Computed values

Crystal	Space group	observed	Theory	Volume [Å³/atom]
AlPdO4	#65	-	DFT (r2SCAN)	9.8
Cs3Ta2As4O12Cl	R-3	-	DFT (r2SCAN)	20.8
Ba4SrH4(CN2)3	#32	-	DFT (r2SCAN)	17.1
Mg16Ca7GeF48	#5	-	r2SCAN0	12.9
SrZnO2	Pnma	volume = 13.90 Å³/atom (diffraction)	r2SCAN+rVV10	13.6
Nb3AuY12O28	#3	-	hybrid DFT (HSE06)	13.2
BiMg2RbTe	#62	-	r2SCAN+rVV10	34.8
AlSc3Mn2O8	#11	-	r2SCAN+U	10.6
AlCo4Fe6Mn	#129	-	DFT (r2SCAN)	11.5
CrY8Sr3F32	#8	-	r2SCAN0	13.3
GeB2O4	#60	-	DFT (r2SCAN)	10.9
TiSrO3	#167	TiSrO3 (Pm-3m): volume = 11.91 Å³/atom (diffraction)	DFT (r2SCAN)	11.9
CdTe	-	volume = 34.01 Å³/atom (diffraction)	r2SCAN+rVV10	34.6
Na2SiO3	#62	Na2SiO3 (Cmc21): volume = 12.58 Å³/atom (diffraction)	DFT (r2SCAN)	12.7
OsSi2P4	#7	-	SCAN	16.1
Sn16PbBe8Mg7P32	#81	-	r2SCANh	22.5
Al2Zn5Hg2Se6S4	#115	-	r2SCAN+rVV10	23.1
TaHf6GdO16	#1	-	HSEsol	11.5
Ga2IrNi	#123	-	DFT (r2SCAN)	13.1
SnBe4BaO7	#186	-	r2SCAN+rVV10	9.4
GaIn3Pt4Nb4	#121	-	r2SCAN+rVV10	19.5
Nb15VAl7SiC8	P3m1	-	DFT (r2SCAN)	14.3
Sc2YK3Se2S4	#12	-	hybrid DFT (HSE06)	25.1
NbBa3RbO6	#167	-	DFT (r2SCAN)	17.9